Simulation summary

zircon-type yttrium chromate(V) by r2SCAN+D4 → net moment 0.17 μB/atom
lithium magnesium phosphate (Pnma) by RPBE (remark: of the electrons alone, at long wavelengths) → refractive index 1.63, birefringence 0.0191
rock salt lead(II) selenide (Fm-3m) by PBE0 → elastic constant C33 129 GPa, elastic constant C44 19.1 GPa, elastic constant C66 19.1 GPa; vs experimental value: C44 = 16 GPa (cubic)
YAB (yttrium aluminum borate) (R32) by PBE+D3 → energy of formation -2.87 eV/atom
AuCu3-type YPd3 by PBEsol → net moment 0.00 μB/atom
γ-Ni31Si12 by r2SCAN+D4 → energy of formation -0.49 eV/atom; vs experimental value: formation enthalpy = -1850 kJ/mol
NaGe3P3 (Pmc21) by r2SCANh → lattice constant a 3.620 Å, lattice constant b 8.413 Å, lattice constant c 10.422 Å; vs experimental value: a = 3.628, b = 8.407, c = 10.332 Å (93 K, diffraction, on the paper's own axes)
Cs2W3O9(TeO3) (P63) by r2SCAN+D3 → lattice constant a 7.326 Å, lattice constant c 12.383 Å; vs experimental value: a = 7.328, c = 12.408 Å (296 K, diffraction)
LiIn (Fd-3m) by r2SCAN → isotropic shear modulus 19.8 GPa, isotropic Young's modulus 50.9 GPa, isotropic Poisson's ratio 0.285, elastic constant C11 49.3 GPa, elastic constant C12 34.6 GPa, elastic constant C13 34.6 GPa; vs experimental value: C11 = 55.89 GPa (single crystal, 293 K, ultrasonic), C12 = 41.69 GPa (single crystal, 293 K, ultrasonic)
tetragonal TlSe (I4/mcm) by BEEF-vdW → longitudinal speed of sound 2.11 km/s, transverse speed of sound 1.14 km/s, Debye temperature 118 K; vs experimental value: Debye temperature = 180 K (tetragonal)
wurtzite CdSe (P63mc) by SCAN → bulk modulus 52 GPa; vs experimental value: bulk modulus = 53.2 GPa (ultrasonics)
Bi2I4O13 (P212121) by PBE → volume 16.8 Å³/atom; vs experimental value: volume = 15.62 Å³/atom (163 K, diffraction)
lithium gallium oxide (Pna21) by r2SCAN+D3 → energy of formation -2.25 eV/atom
orthoferrite TmFeO3, using the r2SCAN-rVV10 relaxed structure by HSE06 (remark: on the structure from r²SCAN+rVV10, of the electrons alone, at long wavelengths) → refractive index 2.22, birefringence 0.0604
half-Heusler MnIrSn by B3LYP → volume 20.3 Å³/atom; vs experimental value: volume = 19.69 Å³/atom (diffraction)
FeBr2 (P-3m1), on the r2SCAN+U+rVV10 structure by r2SCAN+U+rVV10 with independent particles and r2SCAN+U+rVV10's gap, at 589 nm → refractive index 2.16, birefringence 0.130